- AlBNP (P-6m2): AM05 (remark: doubtful: the gap is so narrow that the bands may be crossed or inverted) theoretical smallest direct gap 0.437 eV
- Zr<sub>2</sub>NbN<sub>3</sub> (P-3m1): DFT-PBE energy of formation -1.51 eV per atom
- Ni<sub>9</sub>Al<sub>3</sub>C (P4/mmm), -1.2% equibiaxial strain in (001): PET-OMat-S (machine-learned potential) energy relative to the unstrained cell 2.517 meV/atom, mean in-plane stress, positive in tension -3.101 GPa
- InGe2N (P63/mmc): DFT-PBE volume 17.6 Å³ per atom
- Mg<sub>2</sub>CdZn<sub>2</sub>Te<sub>5</sub> (Imm2): DFT-PBEsol mean electron mass 0.11 electron masses
- InBP<sub>2</sub> (P3m1): WC theoretical band gap 0.00 eV
- WMoO<sub>6</sub> (P2<sub>1</sub>/m), +2.25% equibiaxial strain in (001): rev-vdW-DF2 longest distance from W to its first shell of neighbours 2.132 Å, strain normal to the (001) plane -3.194 %
- Mg2CdZnO4 (P3m1), P3m1 order with 20% unlike pairs: SevenNet-0 (machine-learned potential) volume 13.4 Å³ per atom
- SnSi<sub>2</sub> (I-4m2), ε<sub>biax</sub> = +1.6% in the (110) plane, all other strains zero: PET-MAD-S 1.6 (machine-learned potential) energy relative to the unstrained cell 5.750 meV/atom, mean in-plane stress, positive in tension 2.265 GPa
- W<sub>2</sub>Mo (P-3m1): DFT-PBE density of states within about 0.2 eV of the Fermi level 0.495 states/eV per atom, mean Fermi velocity 7.931 10⁵ m/s
- SnCdSe2, sheet: vdW-DF-cx (remark: doubtful) ionization potential 5.56 eV
- A15 Nb3Sn (Pm-3n): revPBE (remark: doubtful: the average over energy may be far from the value at the Fermi level itself, and can even change the other way) density of states within about 0.2 eV of the Fermi level 1.483 states/eV per atom
- HfTiCSi (Pmn2<sub>1</sub>), -1.2% equibiaxial strain in (001): DFT-PBEsol density of states within about 0.2 eV of the Fermi level 0.329 states/eV per atom, energy relative to the unstrained cell 5.038 meV/atom, mean in-plane stress, positive in tension -5.061 GPa
- LuYAl2O6 (Fm-3m): DFT-PBEsol lattice constant a 7.323 Å, density 7.000 g/cm³, mean distance to the nearest neighbour 1.982 Å, shortest distance from Lu to its first shell of neighbours 2.589 Å, longest distance from Lu to its first shell of neighbours 2.589 Å
- ZrW<sub>5</sub>N<sub>6</sub> (C2/m): MACE-MPA-0 (machine-learned potential) volume 11.0 Å³ per atom
- Cs4TiSnI12 (R-3m): DFT-PBE theoretical smallest direct gap 0.526 eV
- ScInAlN<sub>3</sub> (I4mm), uniaxial strain ε = +2% along [110]: PET-OMAD-S (machine-learned potential) energy relative to the unstrained cell 3.349 meV/atom, uniaxial stress, positive in tension 4.692 GPa
- TiMoRu2 (P4/mmm): DFT-PBEsol (remark: without LO-TO splitting) top optical phonon 284 cm⁻¹
- Li<sub>2</sub>In (Cmcm): PW91 density of states within about 0.2 eV of the Fermi level 0.284 states/eV per atom, shear modulus (Hill average) 19.16 GPa, Young's modulus (Hill average) 47.07 GPa, Poisson's ratio (Hill average) 0.228, longitudinal speed of sound in a polycrystal 3.803 km/s, transverse speed of sound in a polycrystal 2.256 km/s
- MgGe<sub>2</sub>TeO<sub>6</sub> (Fm-3m): DFT-r2SCAN density 5.542 g/cm³, mean distance to the nearest neighbour 2.076 Å, lattice constant a 7.782 Å, mean distance from the Ge site to its 12 nearest neighbours 2.752 Å
- c-boron phosphide: DFT-PBE theoretical smallest direct gap 3.401 eV [experiment: BP (F-43m): smallest direct gap = 4.25 eV (film, photo- and electroreflectance)]
- CdZnTe<sub>2</sub> (P3m1), uniaxial strain ε = -1% along [11-20]: rev-vdW-DF2 mean electron mass 0.05 electron masses
- TiTaO<sub>4</sub> (P-42<sub>1</sub>m), ε<sub>biax</sub> = -2.25% in the (001) plane, all other strains zero: DFT-PBEsol density of states within about 0.4 eV of the Fermi level 0.543 states/eV per atom, spin polarisation near the Fermi level 30.88 %, largest spin moment on one atom 0.410 μB, energy relative to the unstrained cell 20.18 meV/atom, mean in-plane stress, positive in tension -12.93 GPa
- CdHgS<sub>2</sub> (P-4m2): PET-OMat-S (machine-learned potential) shear modulus (Hill average) 17.34 GPa, Young's modulus (Hill average) 46.74 GPa, elastic constant C11 80.20 GPa, elastic constant C12 28.56 GPa, elastic constant C13 44.64 GPa, elastic constant C33 63.90 GPa